First-principles data

Ga3SbAs2(11-20) slab (P3m1), slab thickness = 8.4 Å
functional: HSE06
calculated lowest direct bandgap: 1.604 eV

RuZrO4 (Cmmm), neutral Zr vacancy, 24-atom supercell, elemental reference states
functional: r2SCAN
remark: doubtful: it includes the strain energy of another functional's geometry
ΔEf: 11.92 eV

InTe (I4/mcm)
functional: PBEsol
cell volume per atom: 30.5 Å^3/atom
expt.: InTe (Fm-3m): volume = 29.22 Å³/atom (diffraction)

SnGe7 (P-43m), neutral Sn vacancy, 32-atom supercell
functional: PBE
mean outward NN displacement Δr around the defect: -0.425 Å
largest displacement of a host atom: 0.425 Å

Sn2HfSe6 (C2/m), nanosheet, 1L
functional: MACE-MPA-0+D3(BJ) (machine-learned potential)
ΔHf: -0.60 eV atom⁻¹

LiP5(100) slab (Pna2_1), slab thickness = 10.5 Å
functional: HSE06@PBE
calculated lowest direct bandgap: 1.390 eV

In3P2As(11-20) slab (P3m1), slab thickness = 4.2 Å
functional: PBEsol
mean nearest-neighbour distance: 2.506 Å
film thickness (nucleus to nucleus): 2.832 Å
closest atom–atom distance: 2.484 Å

Ni6PtFe (P4/mmm), substitutional Au on the Ni site (next to 8 Ni and 4 Pt), doped with 16.7% gold
functional: PBEsol
a-axis lattice constant: 3.723 Å
c-axis lattice parameter: 6.926 Å
average distance from the dopant site to its 12 nearest neighbors: 2.649 Å
change in cell volume per atom: 7.782 %